Computed values

According to MS2, a sheet of HfZrO3Te (remark: doubtful) has an electron affinity of 4.13 eV.

At the PBEsol level, half-Heusler DyPtBi ((001)-plane biaxial strain: +3.6%, cell clamped out of plane) shows a density of states within about 0.2 eV of the Fermi level of 2.915 states/eV per atom, a mean Fermi velocity of 0.549 10⁵ m/s, a spin polarisation near the Fermi level of -92.12 %, a largest spin moment on one atom of 4.671 μB, an energy relative to the unstrained cell of 31.56 meV/atom and a mean in-plane stress, positive in tension of 6.170 GPa.

According to r2SCAN+D3(BJ)-ATM, indium monosulfide (InS) (P6_3mc, #186) (remark: without LO-TO splitting) has a highest zone-center phonon of 295 cm-1. When InS (Pnnm) is measured, the highest zone-centre phonon is 317.6 cm⁻¹ (single crystal, 300 K, Raman scattering).

At the SevenNet-0 (machine-learned potential) level, Ga2SiO5 (Pnma) shows a volume of 11.7 Å³/atom.

According to PBE, KYHf2O6 (P4/mmm) has a formation energy of -3.13 eV/atom.

At the PBE level, SnSiO4 (P2) (+1% biaxial strain in the (001) plane) shows an electron effective mass of 0.54 m_e.

At the PBE level, Mg3ZnCd2S3Se3 (Cm, #8) (-3% [010] uniaxial strain) shows a calculated smallest direct gap of 1.562 eV.

At the r2SCAN level, MnPO3 (C2/m) shows a largest spin moment on one atom of 4.514 μB.

According to PET-OMAD-S (machine-learned potential), a 2D slab of GeSnS2Se2 (biaxial in-plane strain ε = +1.2%) has an energy relative to the unstrained cell of 3.031 meV/atom and a mean in-plane stress, positive in tension of 1.041 N/m.

According to PBEsol, In2GaAlO6 (Cm, #8) (+6.75% [001]/[010] shear strain) has a mean distance to the nearest neighbour of 1.915 Å, a shortest distance from Ga to its first shell of neighbours of 1.928 Å and a longest distance from Ga to its first shell of neighbours of 2.201 Å.

According to GFN1-xTB (tight binding), Si2CGe (P-4m2) (+1% biaxial strain in the (001) plane) has a density of states within about 0.2 eV of the Fermi level of 0.086 states/eV per atom, an energy relative to the unstrained cell of 1.956 meV/atom and a mean in-plane stress, positive in tension of 2.011 GPa.

At the PBE0@PBE level, Ge3Si3N8 (P-6) shows a calculated band gap of 5.10 eV.

At the PBE level, Ta4C3N (Pm-3m) (remark: without LO-TO splitting) shows a highest zone-center phonon of 613 cm-1.

At the PBEsol level, CuAu-type NiPt shows a volume of 12.8 Å³/atom.

At the PBEsol level, CdGeO3 (R-3c) shows a calculated smallest direct gap of 1.082 eV.

According to PBEsol, InGaPAs (P3m1, #156) (under an applied pressure of 2 GPa) has a change in volume of -2.837 %.